DFT results

With DFT (r2SCAN), we obtain for SnGe12Si3 (space group P3m1) (-1.5% biaxial strain in the (0001) plane) a cell length a of 3.949 angstrom, a c-axis lattice parameter of 26.53 angstrom, a ρ_calc of 4.980 g cm⁻³, an avg. NN distance rNN of 2.426 angstrom, a min. Si–1NN distance of 2.393 angstrom and a maximum first-shell Si–neighbour separation r_max of 2.418 angstrom.

Calculations on Sn2HfSiO6 (space group R3) with r2SCAN+rVV10 yield a cell length a of 5.065 angstrom, a c-axis lattice parameter of 20.44 angstrom, a ρ_calc of 5.925 g cm⁻³ and an avg. NN distance rNN of 1.896 angstrom.

Calculations on α-SnS (space group Pnma) with DFT (r2SCAN) yield a cell length a of 11.34 angstrom, a lattice parameter b of 3.955 angstrom, a c-axis lattice parameter of 4.554 angstrom, a ρ_calc of 4.903 g cm⁻³, an avg. NN distance rNN of 2.638 angstrom and a min. S–1NN distance of 2.638 angstrom. Experimentally, it has a = 11.2, b = 3.987, c = 4.334 Å (diffraction, on the paper's own axes) and a density of 5.197 g/cm³ (herzenbergite, calculated from X-ray cell).

Calculations on SnPtS2Te2 (space group P2/m) with r2SCAN+D3(BJ) yield a cell length a of 6.152 angstrom, a lattice parameter b of 3.853 angstrom, a c-axis lattice parameter of 6.573 angstrom, a ρ_calc of 6.800 g cm⁻³, an avg. NN distance rNN of 2.533 angstrom and a β (conventional cell) of 97.13 deg.